As measured, MgAl2S4 (Pnma) has a band gap of 4.14 eV (single crystal, 300 K, optical energy gap). With DFT-HSE06, we obtain for magnesium thioaluminate (#164) a computed E$_{gap}$ of 2.99 eV. Calculations on the (150) surface of Sc2HfN3 (Immm) with DFT-r2SCAN yield a surface energy γ of 1.86 J m-2. Calculations on the (0 0 1) surface plane of Cu$_{2}$TaPdTe$_{4}$ (copper tantalum palladium telluride) (#111) with DFT-r2SCAN yield a work function Φ of 4.85 eV. Calculations on Li$_{16}$Ca$_{8}$Si$_{7}$O$_{28}$(O$_{2}$)$_{2}$ (#121) with DFT-HSE06 yield a ΔE$_{f}$ of -2.58 eV/atom. Calculations on the (21-30) surface of HfTi2 (P6/mmm) with DFT-r2SCAN yield a surface energy γ of 2.22 J m-2. With HSEsol, we obtain for Ba$_{2}$MgS$_{3}$ (barium magnesium sulfide) (#62) an average volume per atom of 26.8 Å3/atom. Calculations on the (1 1 0) surface plane of Na$_{2}$DyReO$_{6}$ (sodium dysprosium rhenium oxide) (#14) with DFT-r2SCAN yield a surface energy γ of 0.97 J m-2. Calculations on Ba$_{9}$(AsO$_{5}$)(AsO$_{4}$)$_{5}$ (#1) with r2SCAN+rVV10 yield an average volume per atom of 15.3 Å3/atom. Calculations on Sr$_{2}$Ca$_{2}$NiFeMo$_{2}$O$_{12}$ (#14) with DFT-r2SCAN yield a ρ$_{calc}$ of 5.30 g/cm³, a formation energy with respect to competing phases of 49 meV/atom, an energy of cohesion of 5.66 eV/atom and a N(E$_{F}$) of 0.16 per eV per atom. With G₀W₀@r2SCAN, before the exciton, we obtain for Lu$_{3}$RhS$_{6}$ (lutetium rhodium sulfide) (#43) a computed G0W0 band gap without excitonic effects of 2.59 eV. With DFT-r2SCAN, we obtain for W17InAs2 (P4/mmm) a ΔE$_{f}$ of 0.02 eV/atom. With DFT-r2SCAN, we obtain for Rh2Ge3O9 (C2/c) a ρ$_{calc}$ of 6.82 g/cm³, a formation energy with respect to competing phases of 105 meV/atom and an energy of cohesion of 4.82 eV/atom.